Benchmark for alpha-Sr3(PO4)2

### Lattice constant a
| source | value | notes |
|---|---|---|
| experiment | 5.389 Å | rhombohedral, hexagonal axes |
| experiment | 5.378 Å | diffraction |
| r²SCAN | 5.393 Å | calculated |
| revPBE+D3 | 5.412 Å | calculated |
| r2SCAN+D4 | 5.373 Å | calculated |
| optB88-vdW | 5.407 Å | calculated |
| HSE | 5.409 Å | calculated |
| MS2 | 5.38 Å | calculated |
| PBE0 | 5.405 Å | calculated |
| LDA | 5.293 Å | calculated |
| GGA-PBE | 5.457 Å | calculated |
| vdW-DF-cx | 5.372 Å | calculated |
| GGA-PBEsol | 5.367 Å | calculated |
| r2SCAN+rVV10 | 5.362 Å | calculated |
| rVV10 | 5.434 Å | calculated |
| LAK | 5.414 Å | calculated |